Calculated properties

Task: estimate the RPA@r2SCAN result for the Ti-Rh-Cu-Al compound TiRhCuAl (F-43m).
Answer: formation energy -0.62 eV per atom

Q: What does LAK give for ordered Sn0.1Si0.9 (Imm2) (remark: doubtful: it includes the strain energy of another functional's geometry)?
A: The formation energy is 0.07 eV per atom.

Task: estimate the SOGGA result for CNTi3W (Imm2) (remark: doubtful: it includes the strain energy of another functional's geometry).
Answer: formation energy -0.87 eV per atom

Q: What does r2SCAN+SOC give for LaRuNAs (P4/nmm) (remark: doubtful: it includes the strain energy of another functional's geometry)?
A: The formation energy is -0.98 eV per atom.

Q: What does SevenNet-l3i5 (machine-learned potential) give for barium calcium lead telluride (Ba2CaPbTe4) (P2/m)?
A: The formation energy is -1.43 eV per atom.

Task: estimate the MS-PBEl result for Mg4Bi6O13 (Amm2) (remark: doubtful: it includes the strain energy of another functional's geometry).
Answer: formation energy -1.53 eV per atom

Q: What does DFT-PBEsol give for ordered GaP0.75Sb0.25 (R3m)?
A: The formation energy is -0.28 eV per atom.

Task: estimate the r2SCAN+rVV10 result for the Sc-Ru-Cu compound Sc3Ru2Cu (Cmmm).
Answer: formation energy -0.54 eV per atom

Q: What does BLYP give for MnNi2Ga (P4/mmm) (remark: doubtful: it includes the strain energy of another functional's geometry)?
A: The formation energy is -0.17 eV per atom.
Experiment gives MnNi2Ga (Fm-3m) a formation enthalpy of -119 kJ/mol (give or take 0.04, by high-temperature direct reaction calorimetry).

Task: estimate the SevenNet-l3i5 (machine-learned potential) result for the V-Co compound VCo (Cmmm) (remark: doubtful: it relaxed to a cell whose proportions differ from the given one's by over 8%).
Answer: formation energy -0.19 eV per atom

Q: What does MACE-MPA-0+D3(BJ) (machine-learned potential) give for Zn2SeTe (P3m1)?
A: The formation energy is -0.51 eV per atom.

Task: estimate the PET-OMAD-S (machine-learned potential) result for Ta5Mo2 (I4/mmm).
Answer: formation energy -0.11 eV per atom

Task: estimate the rVV10 result for ordered Sc0.5Ga0.5N (C2/m) (remark: doubtful: it includes the strain energy of another functional's geometry).
Answer: formation energy -0.97 eV per atom

Task: estimate the DFT-r2SCAN result for rubidium gold iodide (Rb2AuI) (R3m).
Answer: formation energy -1.03 eV per atom

Q: What does r2SCAN+D3(BJ)-ATM give for AsGaInS3Sc (Cm)?
A: The formation energy is -0.99 eV per atom.

Task: estimate the RPA@r2SCAN result for the Ta-Au compound TaAu (P4/nmm).
Answer: formation energy -0.07 eV per atom

Q: What does DFT-HSE06 give for lanthanum indium fluoride (LaInF6) (Fm-3m)?
A: The formation energy is -3.47 eV per atom.

Q: What does optB88-vdW give for zirconium carbide (Zr3C2) (R3m) (remark: doubtful: it includes the strain energy of another functional's geometry)?
A: The formation energy is -0.83 eV per atom.

Task: estimate the BLYP result for barium gold germanide (Ba2Au3Ge) (Pmm2).
Answer: formation energy -0.80 eV per atom

Task: estimate the DFT (LDA) result for the Hf-Cu-Ga-Al compound HfCuGaAl (Pmmm).
Answer: formation energy -0.41 eV per atom

Task: estimate the PET-OMat-S (machine-learned potential) result for C2GaGeHf4 (P-6m2).
Answer: formation energy -0.82 eV per atom

Task: estimate the DFT-PBEsol result for zirconium copper antimonide (Zr2CuSb3) (P-4m2).
Answer: formation energy -0.52 eV per atom

Task: estimate the DFT-HSE06 result for CaO6SeSn (P312).
Answer: formation energy -1.55 eV per atom

Q: What does DFT-PBEsol give for tin lead germanide (SnPbGe10) (Cm)?
A: The formation energy is 0.09 eV per atom.